Calculated properties

orthorhombic Mg2 S1 Te3 Zn2 [Pmm2, #25] by DFT-LDA → calculated energy band gap 1.0 eV
hexagonal Al5 C3 N1 [P63mc, #186], -1% uniaxial deformation along [11-20] by HSE → calculated energy band gap 1.6 eV; vs experiment: unstrained Al5 C3 N1 (alloy, P63/mmc): band gap 2.2 eV
tetragonal Ca3 Pb1 S4 [P4/mmm, #123] by rev-vdW-DF2 → calculated energy band gap 1.2 eV
La4NiPt3Si4 [C2], at 0.5 GPa by r2SCAN+rVV10+SOC → calculated energy band gap 0.0 eV
monoclinic Au5 Sn1 [C2/m, #12] by HSE → calculated energy band gap 0.0 eV; vs experiment: Au5 Sn1 (R32): band gap 0 eV (a metal, no gap)
cubic As1 K2 Na1 [F-43m, #216] by r²SCAN → calculated energy band gap 1.2 eV
Ca4AsPF2 [Pmm2] by B3LYP → calculated energy band gap 2.2 eV
monoclinic Ba4 Br1 I1 P2 [P2/m, #10] by DD-r2SCANH → calculated energy band gap 2.5 eV
monoclinic Ga1 K1 Se2 [C2/c, #15], (001)-plane biaxial strain: +2.4% by GGA-PBEsol → calculated energy band gap 2.4 eV
tetragonal Cu1 Mg2 Sc1 [I4/mmm, #139] by HSE → calculated energy band gap 0.0 eV
trigonal C4 Hf1 Sn2 Ti1 [P3m1, #156], (11-20)-plane biaxial strain: -1% by WC → calculated energy band gap 1.0 eV
orthorhombic Re1 S8 Ti1 V2 [Pmm2, #25] by DFT-LDA → calculated energy band gap 0.0 eV